First-principles data

Within DFT-r2SCAN, RbScO2 (rubidium scandium oxide) in No. 122 is found to have a modulus of elasticity in shear of 19 GPa and a modulus of elasticity of 50 GPa.
Within the study of doping limits (r2SCAN, against HSE06's band edges), As2 B3 P1 in No. 36 is found to have a VBM-referenced Fermi energy at the hole-doping limit of -1.24 eV and an n-type doping limit below the conduction band minimum of -0.08 eV.
The (011) surface of W2FeB2 in Immm was studied in DFT-r2SCAN, where its work function Φ equals 4.6 eV.
Within r2SCAN+rVV10, ordered RuTe0.25Se1.75 in No. 146 is found to have a formation energy from the elements of -0.5 eV atom⁻¹.
Within r2SCAN+rVV10, rutile tin dioxide in No. 136 is found to have a crystallographic density D_x of 6.95 g/cm^3, an E_compound − E_competing phases of -548 meV/atom and a cohesive energy of the solid of 5.01 eV atom⁻¹. When it is measured, the density is 7 g/cm³ (cassiterite, synthetic) and the cohesive energy is 1381.1 kJ/mol (enthalpy of atomisation at 298.15 K).
SrTa2O6 in I4/mmm was studied in DFT-HSE06, where its average volume per atom equals 14 A^3/atom. As measured, SrTa2O6 (Pnma) has a volume of 13.12 Å³/atom (diffraction).
Within DFT-r2SCAN, ordered Ca2Sn0.5Si0.5O2 in No. 31 is found to have a net magnetization of 0.0 Bohr magnetons per atom.
Within DFT-r2SCAN, a (010) slab of BaMgO2 (barium magnesium oxide) in No. 63 is found to have a surface formation energy of 0.9 J/m2.
Within DFT-r2SCAN, Hf3TaMn3Fe5 intermetallic in No. 156 is found to have a crystallographic density D_x of 11.14 g/cm^3, an E_compound − E_competing phases of 61 meV/atom, a cohesive energy of the solid of 5.15 eV atom⁻¹ and a density of states at the Fermi energy of 0.50 per eV per atom.
Within DFT-r2SCAN, gold is found to have a crystallographic density D_x of 18.65 g/cm^3, a cohesive energy of the solid of 3.42 eV atom⁻¹ and a density of states at the Fermi energy of 0.268 per eV per atom. When it is measured, the density is 19.3 g/cm³ (pure) and the cohesive energy is 3.81 eV per atom (fcc).
Within DFT-HSE06, Ac4 As1 Ga2 N5 in No. 15 is found to have a calculated minimum direct band gap of 1.98 eV and a calculated SOC-corrected band gap of 1.60 eV.
ZnIn2SnN4 in Pc was studied in DFT-HSE06, where its calculated band gap equals 1.0 eV.